Calculations on trigonal Cd₃SeTe₂ (P3m1) with PBEsol yield a formation energy of -0.42 eV per atom.
Calculations on In2Al4AsPSb4 (P3m1) (+3.38% shear strain between [1-100] and [11-20]) with PBE0 (remark: doubtful: it includes the strain energy of another functional's geometry) yield an energy relative to the unstrained cell of 3.425 meV/atom.
With r²SCAN+SOC, we obtain for orthorhombic Cu₂O₃Sr (Cmmm) (at a pressure of 3 GPa) a density of states within about 0.2 eV of the Fermi level of 0.302 states/eV per atom.
Calculations on orthorhombic CoGeNa₂O₄ (Pmn2₁) (+2% biaxial (100) strain at constant perpendicular cell length) with PBEsol yield a mean distance to the nearest neighbour of 1.926 Å, a shortest distance from Ge to its first shell of neighbours of 1.772 Å and a longest distance from Ge to its first shell of neighbours of 1.800 Å.
With PBEsol, we obtain for orthorhombic Al₂NiPt (Pmn2₁) (-3% biaxial (100) strain at constant perpendicular cell length) a mean distance to the nearest neighbour of 2.434 Å, a shortest distance from Pt to its first shell of neighbours of 2.464 Å and a longest distance from Pt to its first shell of neighbours of 2.692 Å.
Calculations on an isolated sheet of ordered AlSe₀.₅S₀.₅ with HSE06 yield an ionization potential of 6.60 eV.
With HSE06@PBE, we obtain for monoclinic ordered W₀.₅Mo₀.₅O₃ (P2₁/m) (+2% isotropic strain within the (001) plane) a calculated smallest direct gap of 4.144 eV.
With TPSS, we obtain for orthorhombic Co₂Cu₂Ni (Immm) (remark: doubtful: it includes the strain energy of another functional's geometry) a formation energy of 0.10 eV per atom.
Calculations on orthorhombic gallium vanadate (Cmmm) with SCAN yield a calculated smallest direct gap of 0.654 eV.
Calculations on monoclinic O₅SbTa (Pm) with PBEsol yield a lowest optical phonon at the zone centre (negative if imaginary) of 65.77 cm⁻¹, a mean electronic relative permittivity of 4.668 and a long-wavelength refractive index (mean over directions) of 2.160.
Calculations on cubic hafnium oxide (Fm-3m) with PBEsol yield a hole mass (harmonic mean over directions) of 0.706 m_e, a shear modulus (Hill average) of 120.7 GPa, a Young's modulus (Hill average) of 315.4 GPa, an elastic constant C11 of 595.8 GPa and an elastic constant C44 of 72.49 GPa. Experimentally, HfO2 (P21/c) has a shear modulus of 109.2 GPa (powder, sonic resonance at room temperature) and a Young's modulus of 283.6 GPa (powder, sonic resonance at room temperature).
Calculations on rhombohedral ordered Ge₀.₅Si₂.₅N₄ (R-3m) with HSE06 yield a calculated band gap of 3.67 eV.